Benchmark for Gd2NiMnO6 (P21/c)

Net moment
- calculated, PBE: 0.9 μB/atom
- calculated, PBE+U: 1.9 μB/atom
- measured: 1.89 μB (saturation moment per atom, monoclinic double perovskite P21/n, ceramic, 2 K, SQUID-VSM isothermal magnetisation)